DFT results

DFT-PBE gives the (100) facet of YTaO4 (yttrium tantalate) (space group P2_1) (thickness t = 5.1 Å) (remark: doubtful: it includes the strain energy of another functional's geometry) a surface energy of 0.99 J/m².

PET-OMat-S+D3(BJ) (machine-learned potential) gives HfSn2SSe5 (space group Cm) a minimum optical phonon frequency ω_min at the Γ point (imaginary modes negative) of 33.31 cm^-1.

DFT (LDA) gives a freestanding sheet of Bi2Te2Se (space group R3m) (2-layer-thick film) a calculated VBM–CBM gap of 0.50 eV. In the lab, bulk Bi2Te2Se (tetradymite, rhombohedral, R-3m) shows a band gap of 0.26 eV (powder, 300 K, diffuse reflectance FT-IR).

optB86b-vdW gives a freestanding sheet of LaOI (lanthanum oxyiodide) (space group P4/nmm) (1L) an effective mass of electrons of 0.68 m_0.